First-principles data

Hf₂LaKO₆ [Amm2] by DFT (PBE) (remark: doubtful) → formation energy -3.31 eV/atom
CaBaH₄ [Pmn2₁] by DFT (PBEsol) → bulk modulus 37 GPa
PbCs₂GeI₆ [P4/mmm], under 3 GPa pressure by DFT (PBE) → change in volume -12.76 %
GaAl₃O₆ [R3], under 8 GPa pressure by GW (G0W0@PBE) → calculated smallest direct gap 7.835 eV [measured: GaAl3O6 (alloy, R-3c): band gap 7.88 eV (film, XPS energy-loss onset)]
1T-TiSSe by rVV10 → density 4.173 g/cm³, mean distance to the nearest neighbour 2.485 Å, lattice constant a 3.505 Å, lattice constant c 5.943 Å, mean distance from the Ti site to its 6 nearest neighbours 2.514 Å
Cu2PbO2 [C2/c], -2.25% biaxial strain in the (010) plane, other dimensions held by r2SCAN meta-GGA → calculated band gap 0.72 eV [measured: unstrained Cu2PbO2 (C2/c): band gap 1.7 eV (powder, optical measurement)]
InAl₅As₃P₃ [P1], +1.2% axial strain in the [100] direction by PBE0@PBE → calculated band gap 2.75 eV
SnGe [I4̄m2], uniaxially strained by +2% along [110], zero transverse strain by DFT (PBEsol) → mean distance to the nearest neighbour 2.862 Å, shortest distance from Ge to its first shell of neighbours 2.862 Å, longest distance from Ge to its first shell of neighbours 3.020 Å